## Ba₂MgAu [No. 160]
PBEsol results
remark: without LO-TO splitting
top zone-centre optical mode: 238 1/cm

## YPtSi [No. 62], neutral Pt-on-Si antisite defect, 24-atom cell
r2SCAN results
near-Fermi-level density of states (DOS, window half-width ≈ 0.4 eV): 0.440 states/eV per atom

## Ba-122 (Ba122)
MACE-MPA-0 (machine-learned potential) results
atomic volume: 19.6 A^3/atom
expt.: volume 20.43 Å³/atom (293 K, diffraction)

## PdCo₇Si₂Ge₂ [No. 6], neutral Si-on-Ge antisite defect (site 1 of 2), 24-atom cell, from the pure elements
r²SCAN+rVV10 results
remark: doubtful: it includes the strain energy of another functional's geometry
formation energy E_f: -0.83 eV

## Ba2Sr2Au4AsP3 [C2]
HSE06 results
formation energy from the elements: -0.88 eV/atom

## Mo₅RhAl₂ [No. 115]
PET-OMAD-S (machine-learned potential) results
atomic volume: 14.7 A^3/atom

## Y₂Co₃Ge(101̄0) surface [No. 194], 13.4 Å film
PET-OMat-S (machine-learned potential) results
surface energy σ: 1.24 J/m^2

## Y₄CNS₂ [No. 10]
LDA results
calculated band-gap energy: 0.00 eV

## Sc₂Rh₆B(111) surface [No. 225], 4.6 Å film
r²SCAN+SOC results
work function φ: 4.65 eV

## MgSbSe₂Br, thin (110)-oriented layer, about 11 Å thick (on the ordered crystal's own axes)
HSE06 results
calculated min. direct gap: 2.445 eV

## α-ferric oxide(112̄0) surface [No. 167], 9.4 Å film
PET-OMat-S (machine-learned potential) results
surface energy σ: 1.23 J/m^2
expt.: Fe2O3 (haematite, R-3c): mean surface energy 1.357 J/m² (surface free energy in vacuo)

## CsCrTe2 [R3m], neutral Cr-on-Te antisite (site 1 of 2), 28-atom cell
HISS results
remark: doubtful
calculated maximum gap around the Fermi energy: 0.613 eV

## Pd₂Ge [No. 157]
PBEsol+SOC results
near-Fermi-level density of states (DOS, window half-width ≈ 0.4 eV): 0.243 states/eV per atom

## TiNi₅Si [No. 123]
PBEsol results
near-Fermi-level density of states (DOS, window half-width ≈ 0.4 eV): 0.375 states/eV per atom

## AlBiS₂(001) surface [No. 13], 11.8 Å film
PBEsol results
remark: doubtful
work function φ: 4.42 eV

## PtCuAl6 [Pmmm], Au substituting for Pt, 16.7% Au
r2SCAN results
c: 7.687 Å
doped-site bond distance d_avg, averaged over the 12 nearest neighbours: 2.731 Å
change in average atomic volume: 0.560 %